| compound | space group | case | functional | remark | result | experimental value |
|---|---|---|---|---|---|---|
| Mn2AlSi(100) slab | I4/mmm | 5.6 Å film | HISS | doubtful: it includes the strain energy of another functional's geometry | surface energy 0.70 J/m2 | - |
| beta-MgMoO4 | - | cadmium at the magnesium position (CdMg) (site 2 of 2), 1 in 8 | r²SCAN+rVV10 | - | calculated widest gap near the Fermi level 4.046 eV; calculated gap between filled and empty levels 4.046 eV | undoped MgMoO4 (C2/m): band gap = 4.97 eV (single crystal, optical absorption edge) |
| BaMnP2S8 | P-3 | - | HSE | doubtful: it includes the strain energy of another functional's geometry | energy of formation -0.65 eV/atom | - |
| pyrite-type ZnO2(110) slab | - | 8.6 Å film | LAK | - | calculated band gap 1.81 eV | ZnO2 (Pa-3): band gap = 4.6 eV (nanostructure, optical absorption) |
| La2ScPd4Si3 | C222 | - | HSE | - | density of states within about 0.4 eV of the Fermi level 0.481 states/eV per atom | - |
| PtIn2 | Fm-3m | Al substituting for Pt, 1 in 8 | HSEsol | - | density of states within about 0.4 eV of the Fermi level 0.320 states/eV per atom | - |
| Ti4NiGaN2 | P-6m2 | - | HSE | - | calculated band gap 0.00 eV | - |
| BaSbAs(010) slab | P21/m | 8.5 Å film | r²SCAN+SOC | - | calculated band gap 0.00 eV | - |